Computed values

beta-gallium nitride; r²SCAN+D3 (remark: without LO-TO splitting); maximum zone-center phonon frequency (no LO-TO splitting): 553 cm-1 [expt.: highest zone-centre phonon = 552 cm⁻¹]
wurtzite beryllium oxide (space group P63mc); HSE06 (remark: without LO-TO splitting); maximum zone-center phonon frequency (no LO-TO splitting): 898 cm-1 [expt.: highest zone-centre phonon = 1097 cm⁻¹ (bromellite, Raman)]